Benchmark for Cs2Zn(N3)4 (Pca21)

Volume: calculated: r2SCAN 18.36 Å³/atom | experiment: 18.53 Å³/atom (diffraction)